{"compound": "Na2MgSiTe4", "space_group": "I-42m", "method": "r2SCAN", "me* [mₑ]": 0.35}
{"compound": "TaPtCu4", "space_group": "F-43m", "method": "SevenNet-l3i5 (machine-learned potential)", "formation energy from the elements [eV per atom]": -0.18}
{"compound": "Cs2AuI", "space_group": "R-3m", "method": "HSE06", "mass density [g cm⁻³]": 4.366, "mean nearest-neighbour distance [Å]": 3.801, "a [Å]": 5.408, "c-axis lattice parameter [Å]": 26.57, "mean distance between the iodine site and the 6 closest atoms [Å]": 3.882}
{"compound": "ScTaIr2", "space_group": "Cmmm", "method": "rev-vdW-DF2", "mean atomic volume [Å^3/atom]": 16.2}
{"compound": "CaTlO6I", "space_group": "P312", "method": "PBEsol+D3", "mean atomic volume [Å^3/atom]": 14.3}
{"compound": "SrIn2Se4", "space_group": "I422", "method": "r²SCAN+D3(BJ)", "theoretical lowest direct bandgap [eV]": 2.401}
{"compound": "FePd7", "space_group": "Fm-3m", "method": "r2SCAN", "frequency of the lowest Γ-point optical mode (negative values denote imaginary frequencies) [cm^-1]": 58.92}
{"compound": "LaSeO3F", "space_group": "P-1", "system": "-1.5% uniaxial deformation along [001]", "method": "evGW0@r²SCAN", "theoretical lowest direct bandgap [eV]": 7.467}
{"compound": "sodium trisulfide (Na2S3)", "space_group": "Fdd2", "method": "PBEsol", "formation energy from the elements [eV per atom]": -0.67, "experiment": "Na2S3 (phase not stated): formation enthalpy -103.4 kcal/mol (298 K)"}
{"compound": "HgBiOS", "space_group": "C2", "method": "AM05", "theoretical lowest direct bandgap [eV]": 1.871}
{"compound": "Mg2Co3Ga", "space_group": "R-3m", "method": "r2SCAN", "magnetic moment [μB per atom]": 0.70}
{"compound": "Cd3Zn3Te5Se", "space_group": "Cm", "method": "HSE06", "remark": "doubtful: it includes the strain energy of another functional's geometry", "formation energy from the elements [eV per atom]": -0.49}
{"compound": "Ga5AsSb4", "space_group": "I-4m2", "method": "PBEsol", "remark": "without LO-TO splitting", "highest phonon wavenumber at q = 0 (without LO–TO splitting) [cm^-1]": 238}
{"compound": "Cs5RbAu2Br4", "space_group": "C2", "method": "HSE06", "remark": "doubtful: it includes the strain energy of another functional's geometry", "energy relative to the composition-weighted average of Rb3AuBr2 and Cs3AuBr2 in their Immm forms [meV per atom]": 2.022}
{"compound": "La6Sb2Bi3As", "space_group": "C2", "method": "r2SCAN", "density of states within about 0.4 eV of the Fermi energy [states/eV per atom]": 0.125, "ω_max(Γ) of the simulation cell [cm^-1]": 144.2, "energy relative to the composition-weighted average of La3SbAs2 and La3SbBi2 in their Immm forms [meV per atom]": 10.31}
{"compound": "ordered GaP0.8Sb0.2", "space_group": "R3m", "system": "at a pressure of 1.5 GPa", "method": "PET-MAD-S 1.6 (machine-learned potential)", "remark": "without LO-TO splitting", "highest phonon wavenumber at q = 0 (without LO–TO splitting) [cm^-1]": 391}
{"compound": "Na2LiRhH6", "space_group": "P-3m1", "system": "biaxial ε∥ = -1.6%, (0001) plane", "method": "AM05", "theoretical lowest direct bandgap [eV]": 3.065}
{"compound": "Ca3InPd4", "space_group": "Im-3m", "method": "r2SCAN", "incompressibility [GPa]": 76}
{"compound": "Li6YLuP4", "space_group": "C2/m", "method": "r²SCAN+D3(BJ)", "theoretical electronic band gap [eV]": 0.49}
{"compound": "Ta2Nb4CN2", "space_group": "C2", "method": "r2SCAN", "bulk resistivity at room temperature [uOhm cm]": 24.0}
{"compound": "Ca3SiO", "space_group": "Imma", "system": "-3.6% uniaxial deformation along [010]", "method": "LDA", "theoretical electronic band gap [eV]": 0.00, "experiment": "unstrained Ca3SiO (Imma): band gap 0.87 eV (powder, diffuse reflectance)"}
{"compound": "NaCa2CsCl6", "space_group": "R3", "method": "PET-MAD-S 1.6+D3(BJ) (machine-learned potential)", "formation energy from the elements [eV per atom]": -2.59}
{"compound": "TaZnGaGe", "space_group": "I-4m2", "method": "rMS-RPBEl", "density of states within about 0.2 eV of the Fermi energy [states/eV per atom]": 0.391, "Fermi-surface average of vF [10⁵ m/s]": 4.505}
{"compound": "TaWSi2", "space_group": "Amm2", "method": "HSE06", "frequency of the lowest Γ-point optical mode (negative values denote imaginary frequencies) [cm^-1]": 124.2}